{"compound": "B1 KBr", "method": "PBEsol", "isotropic shear modulus μ (Hill approximation) [GPa]": 8.15, "Young's modulus (Voigt–Reuss–Hill average) [GPa]": 20.81, "C11 [GPa]": 36.91, "C12 [GPa]": 4.80, "C44 [GPa]": 4.99, "VRH Poisson's ratio": 0.276, "experiment": "shear modulus 8 GPa (polycrystal, 97% dense), Young's modulus 26.9 GPa (cubic, single crystal), C11 34.76 GPa (NaCl structure, single crystal, 298 K, adiabatic, ultrasonic), C12 5.8 GPa (cubic, single crystal, 298 K), C44 5 GPa (NaCl type, single crystal), Poisson's ratio 0.283 (rock salt, 298 K, Hill average of single-crystal constants, ultrasonic pulse)"}
{"compound": "ZrPtGe", "space_group": "No. 216", "system": "(111)-plane biaxial strain: -1%", "method": "PBEsol", "isotropic shear modulus μ (Hill approximation) [GPa]": 66.32, "Young's modulus (Voigt–Reuss–Hill average) [GPa]": 175.9, "total energy per atom referenced to zero strain [meV atom⁻¹]": 3.787, "half-trace of the in-plane stress tensor (compression negative) [GPa]": -2.920, "VRH Poisson's ratio": 0.326}
{"compound": "AlRhCu6", "space_group": "No. 187", "method": "MACE-MPA-0 (machine-learned potential)", "isotropic shear modulus μ (Hill approximation) [GPa]": 43.34, "Young's modulus (Voigt–Reuss–Hill average) [GPa]": 118.1, "C11 [GPa]": 199.5, "C12 [GPa]": 132.2, "C13 [GPa]": 92.56, "C33 [GPa]": 255.9}
{"compound": "Lu", "space_group": "P63/mmc", "method": "PET-OMAD-S (machine-learned potential)", "isotropic shear modulus μ (Hill approximation) [GPa]": 27.16, "Young's modulus (Voigt–Reuss–Hill average) [GPa]": 68.44, "C11 [GPa]": 88.36, "C12 [GPa]": 31.78, "C13 [GPa]": 22.33, "C33 [GPa]": 98.36, "experiment": "shear modulus 27.1 GPa (hcp, 300 K), Young's modulus 68.6 GPa, C11 86.23 GPa (single crystal, ultrasonic), C12 32 GPa (hcp, single crystal, 300 K), C13 27.8 GPa (hcp, single crystal, 198 K), C33 81.83 GPa (hcp, single crystal, 198 K)"}